Simulation summary

orthorhombic HfZrO4 in Cmmm, orthorhombic, at 4 GPa; PBEsol; calculated smallest direct gap 3.678 eV
rhombohedral BiGaO3 in R-3c, rhombohedral; HSE06@PBE; calculated smallest direct gap 3.711 eV
orthorhombic BaSrTiSnO6 in Pmm2, orthorhombic; HSE06; calculated smallest direct gap 4.957 eV
orthorhombic H2HgGeO4 in Pmc2_1, orthorhombic; r²SCAN; calculated smallest direct gap 0.825 eV
monoclinic ZrSi3O8 in C2, monoclinic; HSE06@PBE; calculated smallest direct gap 6.978 eV
Ba2ZrTiO6 in P4mm; GLLB-SC; calculated smallest direct gap 3.880 eV
monoclinic InGa5N6 in Cm, monoclinic, +3% uniaxial strain along [100], other dimensions held; PBE0@PBE; calculated smallest direct gap 2.798 eV
trigonal InAl2N3 in P3m1, trigonal; PBE; calculated smallest direct gap 1.194 eV
GaN, freestanding sheet; PBEsol+D3(BJ); calculated smallest direct gap 2.603 eV
AuGaBr4, freestanding sheet; HSE06; calculated smallest direct gap 1.819 eV
cubic K2TaBiO6 in Fm-3m, cubic, on the lattice of K2TaNbO6; GW (G₀W₀@PBE); calculated smallest direct gap 2.873 eV
monoclinic YScInN3 in Pm, monoclinic; r²SCAN; calculated smallest direct gap 1.700 eV
orthorhombic Cs2PbO3 in Cmc2_1, orthorhombic; HSE06@PBE; calculated smallest direct gap 3.003 eV
rhombohedral Zn3GeO4 in R3m, rhombohedral; HSE03; calculated smallest direct gap 1.712 eV
Sc2O3 in C2/m, -3.6% uniaxial strain along [001]; LAK; calculated smallest direct gap 4.568 eV; vs expt.: unstrained Sc2O3 (Ia-3): band gap = 6.0 eV (approximate)
tetragonal HfZrS4 in P4/nbm, tetragonal; HSE06@PBE; calculated smallest direct gap 1.840 eV
hexagonal ZrSiC2 in P6_3mc, hexagonal, +3% biaxial strain in the (0001) plane; HSE06; calculated smallest direct gap 1.733 eV
orthorhombic In3GaP4 in Pmm2, orthorhombic, +3% biaxial strain in the (001) plane, other dimensions held; PBE+D3(BJ); calculated smallest direct gap 0.476 eV; vs expt.: In0.75Ga0.25P (P63mc): band gap = 1.6 eV (nanostructure, 10 K, photoluminescence assigned to band-to-band emission)
monoclinic GaIn2BP4 in Cm, monoclinic, at 4 GPa; HSE06@PBE; calculated smallest direct gap 0.617 eV
monoclinic HfGe2Si3N8 in C2, monoclinic, -2% biaxial strain in the (001) plane; HSE06@PBE; calculated smallest direct gap 3.268 eV
cubic Si7Ge in P-43m, cubic, +1.2% biaxial strain in the (001) plane; HSE06@PBE; calculated smallest direct gap 0.865 eV
trigonal AlB5N6 in P3m1, trigonal; HSE06@PBE; calculated smallest direct gap 6.184 eV
WMo2S4TeSe, freestanding sheet; PBEsol; calculated smallest direct gap 1.696 eV
monoclinic Ga4PAsSb2 in Cm, monoclinic, -1.6% biaxial strain in the (001) plane; HSE06; calculated smallest direct gap 1.039 eV
hexagonal Mo3WS8 in P-6m2, hexagonal; PBEsol; calculated smallest direct gap 1.583 eV
rhombohedral Al2PAs in R3m, rhombohedral, -2.4% biaxial strain in the (0001) plane; PBEsol; calculated smallest direct gap 1.989 eV
rhombohedral K4CdP2 in R-3m, rhombohedral; HSE06@PBE; calculated smallest direct gap 1.624 eV
monoclinic Pb2TeO5 in C2/c, monoclinic; LAK; calculated smallest direct gap 3.062 eV
Ga2AlP3 in P3m1; GW (G₀W₀@PBEsol); calculated smallest direct gap 2.844 eV
orthorhombic SnGeO2 in Cmc2_1, orthorhombic; HSE06@PBE; calculated smallest direct gap 2.906 eV
rhombohedral KLiTa2O6 in R3, rhombohedral, at 6 GPa; PBE; calculated smallest direct gap 2.978 eV
cubic BaSrHf2O6 in Fm-3m, cubic; r²SCAN; calculated smallest direct gap 4.247 eV